DFT results

r2SCAN run on Pt₂NpGe₂ [No. 14] finished: maximum local magnetic moment = 3.76 Bohr magnetons, net magnetization = 0.00 T, abs((N_↑ − N_↓)/(N_↑ + N_↓)) at E_F = 0.0 %, min(E_non-FM) − E_FM = -14 meV per magnetic atom
r2SCAN+D4 run on V₂ZrS₄ [No. 12] finished: maximum local magnetic moment = 2.06 Bohr magnetons, net magnetization = 0.00 T, min(E_non-FM) − E_FM = -165 meV per magnetic atom
r2SCAN run on Fe₂KCsSe₄ [No. 5] finished: maximum local magnetic moment = 3.36 Bohr magnetons, net magnetization = 0.00 T, min(E_non-FM) − E_FM = -553 meV per magnetic atom
r2SCAN run on CrLiTe₂ [No. 58] finished: maximum local magnetic moment = 3.30 Bohr magnetons, net magnetization = 0.39 T, abs((N_↑ − N_↓)/(N_↑ + N_↓)) at E_F = 76 %, min(E_non-FM) − E_FM = 15 meV per magnetic atom; vs observed: CrLiTe2 (P-3m1): ordered moment = 2.36 μB (for Cr, 4 K, neutron powder diffraction)
r2SCAN run on Mn₃Rb₂Se₄ [No. 72] finished: maximum local magnetic moment = 4.22 Bohr magnetons, net magnetization = 0.00 T, min(E_non-FM) − E_FM = -247 meV per magnetic atom
r2SCAN run on Co₂RbO₆ [No. 227] finished: maximum local magnetic moment = 1.00 Bohr magnetons, net magnetization = 0.54 T, abs((N_↑ − N_↓)/(N_↑ + N_↓)) at E_F = 100 %, min(E_non-FM) − E_FM = 105 meV per magnetic atom
r2SCAN+rVV10 run on Ra2MnO4 [Imm2] finished: maximum local magnetic moment = 2.40 Bohr magnetons, net magnetization = 0.00 T, min(E_non-FM) − E_FM = -12 meV per magnetic atom
r2SCAN run on Al₈Mn₄U [No. 139] finished: maximum local magnetic moment = 2.86 Bohr magnetons, net magnetization = 0.46 T, abs((N_↑ − N_↓)/(N_↑ + N_↓)) at E_F = 36 %, min(E_non-FM) − E_FM = -58 meV per magnetic atom
r2SCAN+U run on Mo2O5 [C2/m] finished: maximum local magnetic moment = 0.40 Bohr magnetons, net magnetization = 0.00 T
r2SCAN run on AgCr2Te3I [R-3m] finished: maximum local magnetic moment = 3.24 Bohr magnetons, net magnetization = 0.36 T, abs((N_↑ − N_↓)/(N_↑ + N_↓)) at E_F = 82 %, min(E_non-FM) − E_FM = 28 meV per magnetic atom
PBE run on Ti₂Na₂Sb₂O [No. 139] finished: maximum local magnetic moment = 0.16 Bohr magnetons, net magnetization = 0.04 T, abs((N_↑ − N_↓)/(N_↑ + N_↓)) at E_F = 29 %, min(E_non-FM) − E_FM = 0.0 meV per magnetic atom
r2SCAN run on GdNi4Au [F-43m] finished: maximum local magnetic moment = 7.10 Bohr magnetons, net magnetization = 0.77 T, abs((N_↑ − N_↓)/(N_↑ + N_↓)) at E_F = 74 %